Computed values

SrHg [No. 221] by DFT-PBEsol → lattice parameter a 3.922 angstrom, volumetric mass density 7.930 g/cm3, average nearest-neighbor distance ⟨d_NN⟩ 3.397 angstrom, Sr–neighbour distance averaged over the 8 closest atoms 3.397 angstrom [experiment: a = 3.955 Å]
ordered NbAs₀.₂₅P₀.₇₅ [No. 5], -1.5% biaxial strain in the (001) plane by DFT (r2SCAN) → lattice parameter a 4.695 angstrom, lattice constant b 11.35 angstrom, lattice parameter c 4.798 angstrom, volumetric mass density 7.006 g/cm3, average nearest-neighbor distance ⟨d_NN⟩ 2.516 angstrom, shortest bond length from P to its first coordination sphere 2.504 angstrom
1T-vanadium ditelluride [No. 164] by r2SCAN+D3(BJ) → lattice parameter a 3.698 angstrom, lattice parameter c 6.492 angstrom, volumetric mass density 6.613 g/cm3, average nearest-neighbor distance ⟨d_NN⟩ 2.708 angstrom, shortest bond length from Te to its first coordination sphere 2.708 angstrom, maximum first-shell bond length around tellurium 2.708 angstrom [experiment: a = 3.689, c = 6.405 Å (CdI2 type)]
RuPd₂NiGe₂ [No. 115] by DFT (r2SCAN) → lattice parameter a 3.675 angstrom, lattice parameter c 6.395 angstrom, volumetric mass density 9.954 g/cm3, average nearest-neighbor distance ⟨d_NN⟩ 2.427 angstrom, Ni–neighbour distance averaged over the 8 closest atoms 2.509 angstrom
Nb₂Co [No. 140] by DFT (r2SCAN) → lattice parameter a 6.078 angstrom, lattice parameter c 5.000 angstrom, volumetric mass density 8.800 g/cm3, average nearest-neighbor distance ⟨d_NN⟩ 2.569 angstrom
Ta₆C₅ [No. 12], -1% biaxial strain in the (001) plane by DFT (r2SCAN) → lattice parameter a 5.391 angstrom, lattice constant b 9.349 angstrom, lattice parameter c 5.470 angstrom, volumetric mass density 14.63 g/cm3, average nearest-neighbor distance ⟨d_NN⟩ 2.150 angstrom, shortest bond length from C to its first coordination sphere 2.129 angstrom
orthorhombic tridymite (silica) [No. 20], -3% uniaxial strain along [001] by hybrid DFT (HSE06) → lattice parameter a 4.969 angstrom, lattice constant b 8.929 angstrom, lattice parameter c 8.097 angstrom, volumetric mass density 2.222 g/cm3, average nearest-neighbor distance ⟨d_NN⟩ 1.604 angstrom, shortest bond length from O to its first coordination sphere 1.597 angstrom [experiment: SiO2 (C2221): a = 5.034, b = 8.755, c = 8.212 Å (diffraction, on the paper's own axes); unstrained SiO2 (α-tridymite, C2221): density 2.26 g/cm³]
ordered Ge₀.₂₅Si₀.₇₅ [No. 115] by DFT-PBEsol → lattice parameter a 3.890 angstrom, lattice parameter c 5.490 angstrom, volumetric mass density 3.136 g/cm3, average nearest-neighbor distance ⟨d_NN⟩ 2.372 angstrom, shortest bond length from Si to its first coordination sphere 2.363 angstrom, maximum first-shell bond length around silicon 2.398 angstrom
Zr₂Se [No. 194] by DFT (r2SCAN) → lattice parameter a 3.510 angstrom, lattice parameter c 12.34 angstrom, volumetric mass density 6.597 g/cm3, average nearest-neighbor distance ⟨d_NN⟩ 2.775 angstrom
Zr2RuIn [P4/mmm] by DFT (r2SCAN) → lattice parameter a 3.170 angstrom, lattice parameter c 7.939 angstrom, volumetric mass density 8.294 g/cm3, average nearest-neighbor distance ⟨d_NN⟩ 2.890 angstrom, shortest bond length from Ru to its first coordination sphere 2.797 angstrom, maximum first-shell bond length around ruthenium 2.797 angstrom
Mg₃Pt₂AuGa₃ [No. 189] by DFT (r2SCAN) (remark: doubtful: the k-mesh, or the interpolation on it, may be too coarse) → lattice parameter a 6.900 angstrom, lattice parameter c 3.779 angstrom
Fr₄BiAsSb₄ [No. 42] by DFT (r2SCAN) → lattice parameter a 10.34 angstrom, lattice constant b 11.57 angstrom, lattice parameter c 17.17 angstrom, volumetric mass density 5.377 g/cm3, average nearest-neighbor distance ⟨d_NN⟩ 3.232 angstrom
KHI₂ [No. 140], -1.5% biaxial strain in the (001) plane by DFT (r2SCAN) → lattice parameter a 7.924 angstrom, lattice parameter c 8.755 angstrom, volumetric mass density 3.551 g/cm3, average nearest-neighbor distance ⟨d_NN⟩ 2.348 angstrom, shortest bond length from K to its first coordination sphere 3.666 angstrom, maximum first-shell bond length around potassium 3.666 angstrom
BiSbP₂S₂ [No. 1] by r2SCAN+D3(BJ) → lattice parameter a 4.538 angstrom, lattice constant b 6.046 angstrom, lattice parameter c 6.760 angstrom, volumetric mass density 4.733 g/cm3, average nearest-neighbor distance ⟨d_NN⟩ 2.272 angstrom, Sb–neighbour distance averaged over the 2 closest atoms 2.529 angstrom
CaMgAl [No. 189] by DFT (r2SCAN) → lattice parameter a 7.938 angstrom, lattice parameter c 4.241 angstrom, volumetric mass density 1.967 g/cm3, average nearest-neighbor distance ⟨d_NN⟩ 3.029 angstrom
SnCl4 [P-43m] by HSE06+D3 → lattice parameter a 5.576 angstrom, volumetric mass density 2.495 g/cm3, average nearest-neighbor distance ⟨d_NN⟩ 2.291 angstrom